compound & system & method & result & experiment \\
\hline
cubic perovskite BaTiO3 & (001) in-plane biaxial strain of +1% & DFT-PBE & density 5.883 g/cm3; ⟨d_NN⟩ 2.180 Å; minimum distance from Ba to its nearest neighbors 2.847 Å; distance from Ba to its farthest first-shell neighbor 2.871 Å; ε_⊥ (normal to the (001) plane) -0.709 % & unstrained BaTiO3 (cubic, Pm-3m): density = 6.02 g/cm³ \\
rutile-type SiO2 & +1.5% axial strain in the [110] direction & GW (G₀W₀@PBE) & theoretical band gap 7.77 eV & unstrained SiO2 (P42/mnm): optical gap = 8.75 eV (single crystal, 290 K, optical absorption threshold) \\